Computed values

We ran LDA on a neutral Al vacancy (site 2 of 3) in NbWAl6 [Cmmm] (32-atom cell) and found that its density of states within about 0.4 eV of the Fermi level is 0.185 states/eV per atom.
When Ti2TaNbRu8Al4 [I4/mmm] is calculated with SCAN (remark: doubtful: it includes the strain energy of another functional's geometry), the energy of mixing from TiTaRu4Al2 and TiNbRu4Al2 in the P4/mmm structure is -0.015 meV/atom.
We ran HSE06@PBE on a two-dimensional structure of monoclinic InSe (N = 3 layers) and found that its electron affinity is 3.89 eV. Measurements on InSe (layered, R3m) find an electron affinity of 4.45 eV (few layers).
We ran HSEsol on a CuPt-type InGaAs2(11-20) slab (film thickness 8.4 Å) and found that its electron affinity is 3.85 eV.
When Cl replacing Se in MoSSe [P-6m2] (substituted fraction x = 1/8) is calculated with PBE+D3(BJ) (remark: doubtful), the net spin moment of the cell is 0.220 μB and the largest spin moment on one atom is 0.045 μB.
We ran GGA-PBEsol on a Sc2CSe(11-20) slab [R-3m] (film thickness 7.0 Å) and found that its electron affinity is 3.34 eV.
We ran LDA on Mo4S2AsTe5 [P3m1] (far pair) (remark: doubtful: it includes the strain energy of another functional's geometry) and found that its interaction energy of the pair (negative for attraction) is 0.330 eV.
When a rock-salt YN(001) slab [Fm-3m] (film thickness 7.4 Å) is calculated with GGA-PBEsol (remark: doubtful: it includes the strain energy of another functional's geometry), the surface energy is 1.17 J/m2.
We ran HSE06@PBE on the (0001) surface of hexagonal Na3P [P63/mmc] (8.8 Å film) (remark: doubtful: the k-mesh, or the interpolation on it, may be too coarse) and found that its electron affinity is 1.97 eV.
When HgZrS3 [R-3c] is calculated with PET-MAD-S 1.6 (machine-learned potential), the energy of formation is -1.11 eV/atom.
When CoAu3 [Pm-3m] is calculated with MACE-MPA-0 (machine-learned potential) (remark: not the ground state), the energy of mixing from Au and Co in the Fm-3m structure is 226.6 meV/atom.
We ran HSE06@PBE on a two-dimensional structure of 14H-CdI2 (1L) and found that its theoretical band gap is 3.29 eV. In experiments on bulk CdI2 (phase not stated), the band gap is 3.5 eV.